Q: What does r²SCAN give for rhombohedral RbReCl6 (space group R-3)?
A: The volume is 27 Å^3/atom.

Task: estimate the HSE12s+SOC result for hexagonal Nb4Se3S (space group P-6m2) (P = 10 GPa) (remark: doubtful: the average over energy may be far from the value at the Fermi level itself, and can even change the other way).
Answer: electronic DOS in a window of about ±0.2 eV centered on the Fermi energy 0.407 states/eV per atom

Q: What does r2SCAN+rVV10 give for Cu3Au-type MnPt3?
A: The electronic DOS in a window of about ±0.2 eV centered on the Fermi energy is 0.682 states/eV per atom, the average Fermi velocity is 4.699 10⁵ m/s, the spin polarization ratio near the Fermi energy is 22.51 % and the highest spin moment of any atom is 4.101 Bohr magnetons.
In the lab, it shows an ordered moment of 3.64 μB (Cu3Au type, for Mn).

Q: What does HSE give for ZnYSn2 (space group P4/mmm)?
A: The volume is 23 Å^3/atom.

Q: What does r²SCAN give for ZrCuSiAs-type LaZnAsO?
A: The volume is 19 Å^3/atom.

Task: estimate the RPA@r2SCAN result for hexagonal ScTiB4 (space group P6/mmm) ((1+1) SL).
Answer: heat of formation -1.0 eV per atom

Q: What does rVV10 give for trigonal Ti2S3Te (space group P3m1)?
A: The frequency of the lowest Γ-point optical mode (negative values denote imaginary frequencies) is 20.49 cm⁻¹.

Task: estimate the r²SCAN result for K2Ta2SeS3 (space group P3m1).
Answer: reciprocal of the direction-averaged inverse hole effective mass 0.481 mₑ

Q: What does GGA-PBEsol give for orthorhombic Ga2S3 (space group Fddd)?
A: The frequency of the lowest Γ-point optical mode (negative values denote imaginary frequencies) is -41.81 cm⁻¹.

Q: What does DFT-LDA give for monoclinic CsHF (space group C2/m) (+1.5% axial strain in the [100] direction) (remark: doubtful: it relaxed to a cell whose proportions differ from the given one's by over 8%)?
A: The volume is 20 Å^3/atom.

Q: What does GGA-PBEsol give for orthorhombic YTaN2O (space group Ima2)?
A: The average electron effective mass is 0.46 mₑ.

Task: estimate the GGA-PBEsol result for trigonal GeS2 (space group P3_121) (biaxially strained by -1.5% in the (0001) plane) (remark: without LO-TO splitting).
Answer: highest optical phonon frequency at Γ 397 cm⁻¹

Task: estimate the PET-OMat-S (machine-learned potential) result for rhombohedral LaCuPdIn (space group R3m).
Answer: volume 22 Å^3/atom

Q: What does PET-OMAD-S (machine-learned potential) give for tetragonal Sr2MgCu (space group P4mm)?
A: The heat of formation is 0.1 eV per atom.

Q: What does r2SCAN+rVV10 give for monoclinic NbPt2S6 (space group C2/m)?
A: The heat of formation is -0.7 eV per atom.

Q: What does vdW-DF3-opt1 give for rhombohedral RbK4AgSb2 (space group R-3m)?
A: The reciprocal of the direction-averaged inverse hole effective mass is 0.811 mₑ.

Q: What does CAM-B3LYP give for Ba6SnGeO2 (space group Fm-3m)?
A: The volume is 33 Å^3/atom.

Task: estimate the r²SCAN result for monoclinic InGaAl2P4 (space group Cm) (biaxially strained by -3% in the (001) plane).
Answer: frequency of the lowest Γ-point optical mode (negative values denote imaginary frequencies) 63.71 cm⁻¹, ε∞ (isotropic average) 8.309 and directionally averaged long-wavelength refractive index 2.883

Task: estimate the HSE result for rhombohedral HgZn3S3Te (space group R3m) (-1.6% axial strain in the [1-100] direction).
Answer: volume 23 Å^3/atom

Q: What does GGA-PBEsol give for tetragonal Ti3Mo3C4N2 (space group P4mm) (remark: without LO-TO splitting)?
A: The highest optical phonon frequency at Γ is 690 cm⁻¹.

Task: estimate the HSE result for trigonal Tl2AgIrCl6 (space group P-3m1) (at the lattice parameters of Cs2AgIrCl6).
Answer: calculated minimum vertical band gap 3.558 eV

Q: What does TM give for Zr2AuCd (space group P4mm)?
A: The electronic DOS in a window of about ±0.2 eV centered on the Fermi energy is 0.372 states/eV per atom and the average Fermi velocity is 4.839 10⁵ m/s.

Q: What does GGA-PBEsol give for BeCu2Cl4 (space group I-42m)?
A: The calculated minimum vertical band gap is 2.182 eV.

Q: What does r²SCAN give for cubic MnTl12 (space group Im-3)?
A: The elastic modulus C44 is 4.51 GPa, the highest spin moment of any atom is 4.651 Bohr magnetons, the ν_VRH is 0.425, the polycrystalline longitudinal sound velocity is 1.870 km/s, the isotropic aggregate VS is 0.677 km/s and the ΘD (elastic) is 74.43 K.

Q: What does PBEsol+SOC give for cubic Ag3Cd (space group Pm-3m) (at the lattice parameters of Ag3In)?
A: The electronic DOS in a window of about ±0.2 eV centered on the Fermi energy is 0.271 states/eV per atom and the average Fermi velocity is 12.60 10⁵ m/s.

Task: estimate the rev-vdW-DF2 result for rhombohedral BaSrLaRuO6 (space group R3) (-1.5% axial strain in the [11-20] direction) (remark: not the ground state).
Answer: calculated VBM–CBM gap 0.2 eV

Task: estimate the DFT-LDA result for tetragonal SrZrO2Te (space group P4mm).
Answer: volume 20 Å^3/atom

Task: estimate the HISS result for VRuCoSi3 (space group R3m).
Answer: volume 14 Å^3/atom

Q: What does HSE give for HgSb2F8 (space group C2/m)?
A: The calculated VBM–CBM gap is 4.1 eV.

Q: What does WC give for rhombohedral Ti2V3Fe (space group R-3m)?
A: The calculated VBM–CBM gap is 0.0 eV.

Q: What does HISS give for trigonal AgInSe2 (space group P3m1)?
A: The calculated VBM–CBM gap is 0.0 eV.
As measured, AgInSe2 (I-42d) has a band gap of 1.2 eV (polycrystal, 295 K, optical transmittance).

Q: What does PET-OMAD-S (machine-learned potential) give for InAl2P2Sb (space group P3m1) (+2.4% biaxial strain in the (0001) plane)?
A: The energy difference ΔE with respect to the unstrained lattice is 10.27 meV atom⁻¹ and the average in-plane stress (tensile positive) is 2.761 GPa.